DFT results

At the PBEsol level, rhombohedral ordered Ge0.2Si0.8 (R3m) (+2.25% shear deformation between [11-20] and [1-100]) (remark: doubtful: the gap is so narrow that the bands may be inverted) shows a hole mass (harmonic mean over directions) of 0.190 m_e.
According to PBE, orthorhombic CuAl5 intermetallic (Pmmn) (at 4.5 GPa) has a density of states within about 0.4 eV of the Fermi level of 0.389 states/eV per atom.
According to LDA, α-GeTe (R3m) has a volume of 25.6 Å³/atom. Experiment gives GeTe (Fm-3m) a volume of 27.27 Å³/atom (diffraction).
According to SevenNet-0 (machine-learned potential), MgCd2Zn5S8 (P3m1) has a volume of 22.0 Å³/atom.
According to HSE06@PBE, monoclinic In4Ga2P3As3 (Cm) (-0.5% (001) biaxial strain) has a theoretical band gap of 1.00 eV.
At the PBE level, Sr3EuSi8 (R32) shows a volume of 23.2 Å³/atom.
According to rigid-ion Morse (force field), ilmenite-type MnSnO3 (+3% (0001) biaxial strain) has an energy relative to the unstrained cell of 20.16 meV/atom and a mean in-plane stress, positive in tension of 8.579 GPa.
According to PET-OMat-S (machine-learned potential), orthorhombic Fe4PtPdNi2 intermetallic (Pmm2) has a bulk modulus of 148 GPa.
At the rev-vdW-DF2 level, trigonal titanium oxide (TiO2) (P3221) (+1.6% (0001) biaxial strain) shows an energy relative to the unstrained cell of 13.64 meV/atom and a mean in-plane stress, positive in tension of 1.076 GPa.
At the SCAN level, orthorhombic potassium niobium oxide (KNbO3) (Amm2) shows a volume of 13.2 Å³/atom. In the lab, it shows a volume of 12.94 Å³/atom (diffraction).
At the r²SCAN level, orthorhombic Ru3Cu2NiAl6 intermetallic (Cmmm) (ε_[010] = -2.4%, uniaxial) shows a longest distance from Ru to its first shell of neighbours of 3.002 Å and a mean transverse strain of 0.600 %.
According to HSE06, trigonal MgZn2SeTe2 (P3m1) has a theoretical smallest direct gap of 1.468 eV.
According to PBEsol, orthorhombic niobium tungsten molybdenum germanide (NbWMo2Ge8) (Pmmm) (ε_[100] = +1%, uniaxial) has a longest distance from Mo to its first shell of neighbours of 2.768 Å and a mean transverse strain of -0.276 %.
According to HSE03, trigonal SnWS3Se (P3m1) (+2% biaxial (0001) strain at constant perpendicular cell length) (remark: doubtful: the gap is so narrow that the bands may be crossed or inverted) has a theoretical band gap of 0.13 eV.
According to PBEsol, cubic iridium silicide (IrSi) (Pm-3m) has a density of states within about 0.2 eV of the Fermi level of 1.132 states/eV per atom.
According to PBE, hexagonal MoP (+3.38% shear deformation between [1-100] and [11-20]) has a density of states within about 0.2 eV of the Fermi level of 0.416 states/eV per atom, a mean Fermi velocity of 5.891 10⁵ m/s, an energy relative to the unstrained cell of 5.610 meV/atom and a shear stress of 3.627 GPa.
At the vdW-DF-cx level, HfNbCN (R3m) shows a theoretical band gap of 0.00 eV.
At the PBE level, chalcopyrite CuGaSe2 (I-42d) shows a volume of 22.6 Å³/atom. As measured, CuGaSe2 (I-42d) has a volume of 21.76 Å³/atom (293 K, diffraction).
According to PBEsol, orthorhombic strontium scandium hafnium oxide (SrSc2HfO6) (Imm2) (at 8 GPa) has a hole mass (harmonic mean over directions) of 1.120 m_e.
According to r²SCAN, tetragonal ordered Sn0.1Si0.4Ge0.5 (I-4m2) (+1.5% (001) biaxial strain) has a volume of 23.1 Å³/atom.
At the PBE level, WC-type MoN (P-6m2) shows a volume of 10.1 Å³/atom. When MoN (P63mc) is measured, the volume is 10.01 Å³/atom (diffraction).
According to PET-MAD-S 1.6 (machine-learned potential), trigonal InAlAsBi (P3m1) has a formation energy of -0.21 eV/atom.
According to PBEsol, rhombohedral ordered PbS0.5Se0.5 (R-3m) has a lowest optical phonon at the zone centre (negative if imaginary) of 50.81 cm⁻¹.
According to MS2, trigonal Ga3N2Sb (P3m1) (+2.25% (0001) biaxial strain) has a theoretical band gap of 0.00 eV.